DFT results

## monoclinic InNbO₄
r2SCAN results
bulk modulus: 182 GPa
experiment: bulk modulus 179 GPa (powder, synchrotron X-ray diffraction under pressure)

## ZrTaN (space group P4/nmm)
r²SCAN+SOC results
density of states within about 0.4 eV of the Fermi level: 0.418 states/eV per atom

## hexagonal WC, -1.5% biaxial strain in the (11-20) plane
PET-MAD-S 1.6 (machine-learned potential) results
remark: without LO-TO splitting
highest zone-center phonon: 624 cm-1

## InGaAl₂N₄ (space group P4̄2m)
PBEsol results
volume: 11.8 Å³/atom